DFT results

DFT-LDA run on tetragonal InGa2Al2P5 (I-4m2), (100) face, 5.9 Å thick film (remark: doubtful: the gap is so narrow that the bands may be crossed or inverted) finished: calculated smallest valence-to-conduction band gap at the same k-point = 0.487 eV
r²SCAN run on orthorhombic In4GaAs4Sb (Imm2), (100) face, 8.6 Å thick film finished: calculated smallest valence-to-conduction band gap at the same k-point = 0.889 eV
GGA-PBEsol run on monoclinic barium stannate (C2/c) finished: calculated smallest valence-to-conduction band gap at the same k-point = 2.516 eV; vs experimental value: BaSnO3 (cubic perovskite, Pm-3m): smallest direct gap = 3.57 eV (single crystal, 300 K, STEM-EELS)
DFT-LDA run on monoclinic Mg2Nb2O7 (C2/m), (110) face, 10.4 Å thick film finished: calculated smallest valence-to-conduction band gap at the same k-point = 3.090 eV
LDA+U run on tetragonal ordered Zr0.5Ti0.5O2 (P-421m) finished: calculated smallest valence-to-conduction band gap at the same k-point = 2.537 eV; vs experimental value: Zr0.5Ti0.5O2 (alloy, Pbcn): band gap = 3.65 eV (diffuse reflectance at room temperature)
HSE12s run on monoclinic CsZnBr3 (C2/m), (001) face, 11.6 Å thick film finished: calculated smallest valence-to-conduction band gap at the same k-point = 5.393 eV
r2SCAN+D3(BJ)-ATM+SOC run on CsK2At3 (P-3m1) finished: calculated smallest valence-to-conduction band gap at the same k-point = 2.735 eV
SCAN+rVV10 run on tetragonal Sn3Ge2Si (I-4m2), (100) face, d_slab = 8.6 Å, hydrogen termination finished: calculated smallest valence-to-conduction band gap at the same k-point = 0.936 eV
HSE run on rhombohedral ordered Rb0.8K0.2H (R-3m), (11-20) face, 8.3 Å thick film finished: calculated smallest valence-to-conduction band gap at the same k-point = 3.205 eV
HSE run on PtPd3Te8 (P-3m1), (10-10) surface, 3.5 Å film finished: calculated smallest valence-to-conduction band gap at the same k-point = 1.041 eV
HSE run on In2Al3As5 (Cm) finished: calculated smallest valence-to-conduction band gap at the same k-point = 1.663 eV
DFT-LDA run on monoclinic Y2ScIn3Se6 (C2/m) finished: calculated smallest valence-to-conduction band gap at the same k-point = 0.871 eV
HSE run on CuSnBiTe3 (P21/m), (010) surface, 4.2 Å film finished: calculated smallest valence-to-conduction band gap at the same k-point = 1.485 eV
r2SCAN+rVV10 run on orthorhombic BaLaNO (Pca21) (remark: doubtful: it relaxed to a cell whose proportions differ from the given one's by over 8%) finished: calculated smallest valence-to-conduction band gap at the same k-point = 1.416 eV
HSEsol run on K2BeO2 (P21/c) finished: calculated smallest valence-to-conduction band gap at the same k-point = 4.727 eV
r²SCAN run on tetragonal magnesium sulfate (I-4), (100) face, 10.4 Å thick film finished: calculated smallest valence-to-conduction band gap at the same k-point = 5.621 eV
HISS run on rhombohedral cadmium iodide (R-3m) finished: calculated smallest valence-to-conduction band gap at the same k-point = 3.837 eV, orientationally averaged effective hole mass (harmonic average) = 0.844 mₑ; vs experimental value: CdI2 (P63mc): smallest direct gap = 3.8 eV (at an unstated temperature, by optical reflectivity, on a single crystal)
GGA-PBEsol run on trigonal Pb2SnS2Se (P-3m1), (11-20) face, 8.4 Å thick film finished: calculated smallest valence-to-conduction band gap at the same k-point = 1.065 eV
rVV10 run on rhombohedral scandium bromide (R-3), sheet, 3-layer-thick film finished: calculated smallest valence-to-conduction band gap at the same k-point = 2.921 eV; vs experimental value: bulk ScBr3 (R-3): optical gap = 3.5 eV (p to d band edge, approximate, optical absorption)
HISS run on tetragonal ordered MgSe0.5Te0.5 (I-42d) finished: calculated smallest valence-to-conduction band gap at the same k-point = 3.624 eV
HSE12 run on rhombohedral ordered Mg0.5Cd0.5Te (R3m) finished: calculated smallest valence-to-conduction band gap at the same k-point = 2.357 eV
r²SCAN run on orthorhombic scandium(III) selenide (Fddd) finished: calculated smallest valence-to-conduction band gap at the same k-point = 0.995 eV; vs experimental value: band gap = 2.13 eV
r2SCAN+rVV10 run on monoclinic ruthenium tetraphosphide, (010) face, 7.0 Å thick film finished: calculated smallest valence-to-conduction band gap at the same k-point = 0.321 eV; vs experimental value: bulk RuP4 (r, CdP4 type, P21/c): band gap = 0.38 eV (powder, 300 to 500 K, thermal gap, twice the resistivity activation energy, resistivity vs temperature)
r2SCAN+rVV10 run on tetragonal In2AlAsSb2 (I-4m2), (100) face, 4.4 Å thick film finished: calculated smallest valence-to-conduction band gap at the same k-point = 1.221 eV